Simulation summary

Cd2Sn2AsP2Sb (space group No. 5)
functional: r2SCAN
density: 5.275 g/cm³
mean distance to the nearest neighbour: 2.602 Å
lattice constant a: 13.51 Å
lattice constant b: 6.085 Å
lattice constant c: 6.180 Å
β of the conventional cell: 116.7 °

Ca3La3As2PS3 (space group No. 8)
functional: LAK
hole mass (harmonic mean over directions): 0.735 m_e

LaPtGaN (space group P4/nmm)
functional: PET-OMAD-S (machine-learned potential)
elastic constant C44: 39.71 GPa
Poisson's ratio (Hill average): 0.402
longitudinal speed of sound in a polycrystal: 4.202 km/s
transverse speed of sound in a polycrystal: 1.704 km/s
elastic Debye temperature: 221.6 K

Ca2CuAuZn4Sn2 (space group No. 38)
functional: N12
remark: doubtful: it relaxed to a cell whose proportions differ from the given one's by over 8%
density of states within about 0.4 eV of the Fermi level: 0.426 states/eV per atom
energy of mixing from CaAuZn2Sn and CaCuZn2Sn in the I4mm structure: 1.327 meV/atom

Zr2InZn (space group No. 123)
functional: PET-OMAD-S (machine-learned potential)
elastic constant C44: 72.70 GPa
Poisson's ratio (Hill average): 0.302
longitudinal speed of sound in a polycrystal: 4.554 km/s
transverse speed of sound in a polycrystal: 2.424 km/s
elastic Debye temperature: 299.8 K

PtAu2 (space group No. 139)
functional: r2SCAN
density of states within about 0.2 eV of the Fermi level: 0.382 states/eV per atom
mean Fermi velocity: 9.015 10⁵ m/s
Drude plasma energy (mean over directions): 7.223 eV
Drude plasma energy (in the basal plane): 7.444 eV
Drude plasma energy (along c): 6.758 eV
resistivity times mean free path, ρλ (mean over directions): 8.892 10⁻¹⁶ Ω m²

InBiS2 (space group No. 12), pressurized to 8 GPa
functional: PBEsol
longest distance from S to its first shell of neighbours: 2.686 Å
change in volume: -14.28 %

TiMoAlN (space group P-6m2)
functional: r2SCAN
resistivity at 300 K: 60.7 μΩ cm

ZrHf2B6 (space group P6/mmm)
functional: r2SCAN+rVV10
remark: doubtful: it includes the strain energy of another functional's geometry
energy of formation: -1.10 eV per atom

CuBS2 (space group I-42d), -1% uniaxial strain along [110]
functional: r2SCAN
volume: 14.0 Å³ per atom

Zn2Cd4SeTe5 (space group No. 156)
functional: HSE06
remark: without LO-TO splitting
top optical phonon: 215 cm⁻¹

TaRhPtMn (space group No. 119)
functional: r2SCAN
energy of formation: -0.63 eV per atom

Mg3ScS4 (space group No. 65)
functional: PBEsol
resistivity at 300 K: 30.5 μΩ cm

Ba3Sr3Se2Te4 (space group No. 5)
functional: HSE06
remark: doubtful: it includes the strain energy of another functional's geometry
energy of mixing from Sr3SeTe2 and Ba3SeTe2 in the Immm structure: 12.41 meV/atom

monoclinic LaNbO4
functional: AM05
remark: doubtful: it includes the strain energy of another functional's geometry
energy of formation: -3.12 eV per atom

RbCO3 (space group No. 167), biaxially strained by -2.4% in the (11-20) plane
functional: PBEsol
volume: 19.5 Å³ per atom
measured: unstrained RbCO3 (P21/c): volume = 15.37 Å³/atom (diffraction)

YLa (space group No. 164)
functional: r2SCAN+SOC
remark: doubtful
density of states within about 0.2 eV of the Fermi level: 1.808 states/eV per atom
mean Fermi velocity: 2.015 10⁵ m/s

NaYAs2O7 (space group No. 5), +1% uniaxial strain parallel to [100]
functional: r2SCAN
calculated band gap: 4.52 eV

LaPdSn (space group P-6m2)
functional: r2SCAN
density of states within about 0.2 eV of the Fermi level: 0.435 states/eV per atom
mean Fermi velocity: 4.997 10⁵ m/s
Drude plasma energy (mean over directions): 3.644 eV
Drude plasma energy (in the basal plane): 3.096 eV
Drude plasma energy (along c): 4.545 eV
resistivity times mean free path, ρλ (mean over directions): 21.43 10⁻¹⁶ Ω m²

SiC (space group No. 156), biaxially strained by +3% in the (11-20) plane
functional: GW (G0W0 from HSE06)
calculated band gap: 2.72 eV
measured: unstrained SiC (6H, P63mc): band gap = 3.0 eV (indirect)

Be2SnSiP4 (space group No. 82), biaxially strained by +3% in the (001) plane
functional: PBEsol
energy relative to the unstrained cell: 14.74 meV/atom
mean in-plane stress, positive in tension: 4.221 GPa

TaTiNbAu (space group P4mm), on the lattice of HfTiNbAu
functional: r2SCAN
lowest optical phonon at the zone centre (negative if imaginary): 84.75 cm⁻¹

AgTaSe3 (space group No. 63)
functional: PET-OMat-S (machine-learned potential)
volume: 21.7 Å³ per atom

Pb5S2Se3 (space group I4/mmm)
functional: LDA
volume: 26.6 Å³ per atom

Al3BP3As (space group No. 25)
functional: HSE06
volume: 18.7 Å³ per atom

SrIrZnCd (space group Cm)
functional: HSE06
volume: 24.8 Å³ per atom

Mg4SnSe2Te3 (space group R3m), +2% biaxial strain in the (0001) plane, other dimensions held
functional: r2SCAN
calculated smallest direct gap: 1.410 eV

YAgS2 (space group No. 113), constrained to the YAgSe2 lattice
functional: evGW0@r2SCAN
calculated smallest direct gap: 2.394 eV

LaBN2 (space group No. 166)
functional: TASK
calculated smallest direct gap: 4.532 eV

In3Al2P2As3 (space group No. 44), shear strain of +4.5% between the [100] and [001] directions
functional: PBEsol
remark: without LO-TO splitting
top optical phonon: 397 cm⁻¹

Ti3Se2S4 (space group No. 12), pressurized to 4 GPa
functional: LDA
density of states within about 0.2 eV of the Fermi level: 0.265 states/eV per atom

MgGa2HfO6 (space group No. 146)
functional: RPA@r2SCAN
energy of formation: -2.75 eV per atom